Simulation summary

* CsSbF6 (space group R-3): GGA-PBEsol lowest zone-centre optic mode frequency (negative when imaginary) 52.93 cm^-1
* Ga2InN3 (space group No. 156), on the lattice of InAl2N3: LDA calculated energy gap 0.7 eV
* YCu (space group Pm-3m): GGA-PBEsol νH 0.289, longitudinal wave speed cL in a polycrystal 4.524 km s⁻¹, aggregate shear-wave velocity VS 2.465 km s⁻¹, Debye temperature from elastic constants 301.2 K; vs experimental value: Poisson's ratio = 0.3 (from measured elastic constants); YCu (Pnma): Debye temperature = 260 K (calorimetric, calorimetry 2-80 K)
* A15 OsNb3 (space group No. 223): r²SCAN cell volume per atom 17 Å^3/atom; vs experimental value: volume = 16.93 Å³/atom (diffraction)
* L12 Al3Zr (space group No. 221): optB88-vdW DOS within ~0.2 eV of EF 0.439 states/eV per atom, ⟨vF⟩ 7.544 10⁵ m/s
* rutile MgF2 (space group No. 136), at 9 GPa: LDA cell volume per atom 10 Å^3/atom; vs experimental value: MgF2 (P42/mnm) at ambient pressure: volume = 10.87 Å³/atom (diffraction)
* wurtzite ZnS (space group P63mc): HSE06@PBE calculated energy gap 3.5 eV; vs experimental value: band gap = 3.91 eV (2H, 2 K, gap at Gamma)
* VZr2CN2 (space group No. 107): GGA-PBEsol (remark: doubtful) cell volume per atom 11 Å^3/atom
* B2 TiRu (space group Pm-3m), at 9 GPa: GGA-PBEsol cell volume per atom 14 Å^3/atom; vs experimental value: TiRu (Pm-3m) at ambient pressure: volume = 14.42 Å³/atom (diffraction)
* ZnO (space group No. 216), +2.4% biaxial strain in the (001) plane: PBE+D3 cell volume per atom 12 Å^3/atom; vs experimental value: unstrained ZnO (P63mc): volume = 11.90 Å³/atom (293 K, diffraction)
* Al3Ag (space group No. 164): PBE+D3(BJ) DOS within ~0.2 eV of EF 0.333 states/eV per atom, ⟨vF⟩ 10.70 10⁵ m/s
* WNb (space group Pm-3m), on the lattice of WMo: LDA DOS within ~0.2 eV of EF 0.490 states/eV per atom, ⟨vF⟩ 9.721 10⁵ m/s
* zinc-blende CdS (space group No. 216), at 2 GPa: HSE06 calculated energy gap 1.9 eV; vs experimental value: CdS (cubic, F-43m) at ambient pressure: band gap = 2.48 eV
* Al2ScN3 (space group No. 119): LDA GH 72.05 GPa, E_VRH 191.7 GPa, elastic modulus C11 346.8 GPa, elastic modulus C12 58.46 GPa, elastic modulus C13 156.3 GPa
* TiTaCu2 (space group P-6m2): GGA-PBEsol formation energy 0.2 eV per atom
* ordered GaP0.5As0.5 (space group No. 166): GGA-PBEsol incompressibility 90 GPa